crystal	space group	system	theory	remark	result	lab value
BN	P-6m2	-0.5% uniaxial strain along [11-20]	DFT (r2SCAN)	-	calculated VBM–CBM gap 4.94 eV	unstrained BN (P-6m2): optical gap = 6.04 eV (deep-UV cryogenic micro-photoluminescence of the exciton)
rhombohedral Sb	-	-1% isotropic strain within the (0001) plane	SevenNet-0 (machine-learned potential)	-	volume 31.8 A^3/atom	unstrained Sb (R-3m): volume = 29.96 Å³/atom (4 K, diffraction)
magnesium zinc cadmium sulfide MgZn4CdS6	C2, No. 5	-	MACE-MPA-0 (machine-learned potential)	without LO-TO splitting	highest-frequency Γ mode without LO–TO splitting 331 cm^-1	-
RuFe6 intermetallic	C2/m, No. 12	uniaxial strain ε = -1.5% along [010]	PET-OMat-S (machine-learned potential)	-	volume 11.9 A^3/atom	-
cobalt germanide CoGe2	Cmce, No. 64	-	DFT (r2SCAN)	-	DOS near E_F (about ±0.4 eV) 0.360 states/eV per atom	-
In4TeSeS2	Pm	-1.5% biaxial strain in the (001) plane	DFT-PBEsol	-	calculated VBM–CBM gap 0.22 eV	-
SnWO5	Pm	+3.6% uniaxial strain along [001]	DFT-PBEsol	-	a 3.786 Å; unit cell dimension b 3.794 Å; unit-cell parameter c 6.976 Å; ρ 6.473 g cm⁻³; ⟨d_NN⟩ 1.896 Å; minimum first-shell distance around O 1.791 Å	-
In2NP	P3m1, No. 156	-	PBE+D3	-	volume 20.8 A^3/atom	-
tantalum niobium nitride Ta2Nb3N5	Cm, No. 8	+1% isotropic strain within the (001) plane	DFT-PBE	-	a 12.77 Å; unit cell dimension b 2.987 Å; unit-cell parameter c 5.845 Å; ρ 10.64 g cm⁻³; ⟨d_NN⟩ 2.227 Å; minimum first-shell distance around Nb 2.223 Å	-
Ru3Co6Cu5	P3m1	-	DFT-PBEsol	-	a 2.555 Å; unit-cell parameter c 28.48 Å; ρ 10.05 g cm⁻³; ⟨d_NN⟩ 2.478 Å; minimum first-shell distance around Co 2.404 Å; longest Co bond length in the first coordination shell 2.555 Å	-
Y2NAs	P3m1, No. 156	-	DFT (r2SCAN)	-	conduction-band effective mass 0.34 mₑ	-
indium aluminum antimonide InAlSb2	R3m, No. 160	-	PET-OMat-S (machine-learned potential)	-	elastic stiffness constant C44 19.01 GPa; Poisson's ratio ν_H in the Hill approximation 0.287; estimated Vickers hardness (empirical correlation) 3.259 GPa; longitudinal acoustic velocity (polycrystalline average) 3.873 km/s; transverse acoustic velocity v_T in polycrystalline form 2.118 km/s; Debye temperature Θ_D from the average sound velocity 218.7 K	-
GeC7	P-6m2	on the lattice of SiC7	PBE+D3(BJ)	-	DOS near E_F (about ±0.2 eV) 0.053 states/eV per atom	-
WMoO6	P21/m	-1.5% uniaxial strain along [001]	MACE-MPA-0 (machine-learned potential)	-	volume 14.5 A^3/atom	-
GaB4P5	Cm, No. 8	+1.2% [001]/[010] shear strain	DFT-PBE	-	⟨d_NN⟩ 2.009 Å; minimum first-shell distance around B 1.961 Å; longest B bond length in the first coordination shell 2.029 Å	-
gold gallium selenide AuGaSe2	C2/m, No. 12	-	DFT-PBE	-	volume 20.8 A^3/atom	-
lead zirconium hafnium oxide Pb2ZrHfO6	P4/mmm, No. 123	using the Pb2ZrTiO6 cell parameters	DFT-PBE	-	reciprocal of the direction-averaged inverse hole effective mass 0.452 mₑ	-
cubic RbZnF3	-	+1.5% [110]/[001] shear strain	rSCAN	-	calculated E_g (direct) 6.143 eV	-
tin gallium selenide SnGa4Se7	Pc, No. 7	uniaxial strain ε = +1% along [001]	PET-OMAD-S (machine-learned potential)	-	volume 26.4 A^3/atom	unstrained SnGa4Se7 (Pc): volume = 26.25 Å³/atom (293 K, diffraction)
Li2ClI	P4mm, No. 99	-	PBE+D3(BJ)	-	lowest zone-centre optic mode frequency (negative when imaginary) 114.4 cm^-1; average ε_∞ 3.489; n_avg (long-wavelength limit, mean over directions) 1.868; birefringence (n_e − n_o) 0.061	-
Fe5Ni3 intermetallic	Im-3m, No. 229	-	SCAN	doubtful: it includes the strain energy of another functional's geometry	formation energy -0.04 eV atom⁻¹	-
Se	Pm-3m, No. 221	-	SCAN	-	DOS near E_F (about ±0.2 eV) 0.475 states/eV per atom; average v_F 16.45 10⁵ m/s	-
Fe3Co3Si2	R3m	-4.5% biaxial strain in the (0001) plane, other dimensions held	PET-OMat-S (machine-learned potential)	-	strain energy per atom 77.36 meV per atom; direction-averaged in-plane stress σ_ip (positive for tension) -27.80 GPa	-
half-Heusler TiNiSn	-	+0.75% isotropic strain within the (001) plane	DFT-PBE	-	ρ 7.038 g cm⁻³; ⟨d_NN⟩ 2.584 Å; minimum first-shell distance around Ni 2.584 Å; longest Ni bond length in the first coordination shell 2.584 Å; out-of-plane strain ε_⊥ for the (001) orientation -0.511 %	unstrained TiNiSn (AgAsMg type, F-43m): density = 7.14 g/cm³ (powder, X-ray density)
W2MoReS8	Pmm2	-	rev-vdW-DF2	-	volume 17.9 A^3/atom	-
WMoGe2Si2	Cm, No. 8	+1% isotropic strain within the (001) plane	DFT-PBEsol	-	DOS near E_F (about ±0.4 eV) 0.198 states/eV per atom; strain energy per atom 4.304 meV per atom; direction-averaged in-plane stress σ_ip (positive for tension) 4.888 GPa	-
Ga4SeS3	Pm, No. 6	-	r2SCAN+D3(BJ)	doubtful: it includes the strain energy of another functional's geometry	formation energy -0.72 eV atom⁻¹	-
strontium aluminum hafnium oxide SrAl2HfO6	Imm2, No. 44	uniaxial strain ε = -1.5% along [100]	HSE06@PBE	-	calculated VBM–CBM gap 5.93 eV	-
calcium magnesium telluride CaMgTe2	P3m1, No. 156	+3.6% isotropic strain within the (0001) plane	DFT-PBEsol	-	lowest zone-centre optic mode frequency (negative when imaginary) 35.26 cm^-1; average ε_∞ 5.090; n_avg (long-wavelength limit, mean over directions) 2.256	-
lead cadmium telluride PbCdTe2	Cm, No. 8	-	r2SCAN+rVV10	doubtful: it includes the strain energy of another functional's geometry	formation energy -0.35 eV atom⁻¹	-
AlBiO4	P3221	-	PW91	doubtful: it includes the strain energy of another functional's geometry	formation energy -1.52 eV atom⁻¹	-
In5P2As3	Cm	-	GFN1-xTB (tight binding)	without LO-TO splitting	highest-frequency Γ mode without LO–TO splitting 338 cm^-1	-